Computed values

crystal	symmetry	system	measured	functional	remark	result
hexagonal sodium antimonide	-	+1% uniaxial strain along [1-100]	unstrained Na3Sb (hexagonal, P63/mmc): density 2.67 g/cm³ (calculated from crystal structure); unstrained Na3Sb (α, hexagonal, P63/mmc): a = 5.36, c = 9.5 Å	GGA-PBEsol	-	length of lattice vector a 5.339 Å; c-axis length 9.428 Å; mass density 2.740 g/cm³; average distance from each atom to its closest neighbor 3.101 Å; d_min(Sb–first shell) 3.067 Å; longest center-to-vertex distance in the Sb coordination polyhedron 3.488 Å
SnGeSi	Imm2	+1% uniaxial strain along [100]	-	GGA-PBE	doubtful	DOS within ~0.2 eV of E_F 0.079 states/eV per atom
CsRbFe4As4	Cmmm	-	-	LDA	doubtful: it includes the strain energy of another functional's geometry	ΔE_f -0.25 eV/atom
iron distannide (FeSn2)	P4/mmm, No. 123	-	FeSn2 (I4/mcm): ordered moment 1.7 μB (for Fe, 5 K, magnetic structure in MAGNDATA)	GGA-PBE	-	DOS within ~0.2 eV of E_F 0.659 states/eV per atom; avg. Fermi velocity v_F 2.914 10⁵ m/s; electron spin polarization in an energy window around E_F -44.26 %; maximum atom-resolved spin moment 1.787 μB
ReSeTe	P-6m2	on the lattice of WSeTe	-	LDA	-	net magnetization 0.00 Bohr magnetons per atom
AuGaSeTe	P4/mmm	-	-	r²SCAN	doubtful	DOS within ~0.2 eV of E_F 0.610 states/eV per atom
NiAs-type PbPt	-	-	-	GGA-PBEsol	without LO-TO splitting	top zone-centre optical mode 169 cm^-1
CuIn4Ni	I422, No. 97	-	-	GGA-PBEsol	doubtful: it includes the strain energy of another functional's geometry	ΔE_f -0.07 eV/atom